Formula; Space group; Case; Method; Theoretical energy band gap [eV]; expt.
orthorhombic Ba2Se3; Cmc21, No. 36; -; HSE12; 2.02; -
NaLi3C2O6; P-3m1; -; DFT-HSE06; 5.09; -
orthorhombic Cu4Pd3; Fmmm, No. 69; -; DFT (LDA); 0.00; -
Ni3GeSi2; -; (001)-oriented film, about 8 Å thick ({101} on the underlying tetragonal axes), with Co for the outermost Ni; HSE12s; 0.00; -
orthorhombic SnLi2S2Se; Cmc21, No. 36; -; DFT-HSE06; 3.21; -
cubic PtMn3; Pm-3m, No. 221; -; HSEsol; 0.00; PtMn3 (cubic L1_2, Pm-3m): band gap 0 eV (metallic, no gap)
orthorhombic SrLiP; Pnma, No. 62; -; B3LYP; 2.38; -
rhombohedral IrKS2(11-20) slab; R-3m, No. 166; 9.3 Å film; DFT (LDA); 0.22; -